crystal  symmetry  case  functional  remark  volume [Å³/atom]  observed
MnO3Cl  Cmc21  -  HSE06+D3  -  19.2  -
triclinic C$_2$H$_7$N$_3$O$_2$  P$\bar{1}$, #2  -  r2SCAN+D3(BJ)  -  7.7  volume 7.98 Å³/atom (293 K, diffraction)
HRhS2  Pmn21  -  rev-vdW-DF2  -  15.9  -
monoclinic In1 La1 Se2  Pm, #6  -  DFT-r2SCAN  -  26.6  -
monoclinic C1 Ge3 Pb2  Cm, #8  at p = 8 GPa  DFT-r2SCAN  -  21.7  -
monoclinic Bi1 Cu1 P1 Sr2  P2$_1$/m, #11  -  MACE-MPA-0 (machine-learned potential)  -  30.6  -
InGaSb2  Cmmm  -  DFT-r2SCAN  doubtful: it relaxed to a cell whose proportions differ from the given one's by over 8%  25.4  -
tetragonal Co2 Ge2 U1  I4/mmm, #139  under biaxial strain of +2.4% in the (001) plane  SevenNet-l3i5 (machine-learned potential)  -  16.0  unstrained Co2 Ge2 U1 (I4/mmm): volume 15.81 Å³/atom (diffraction)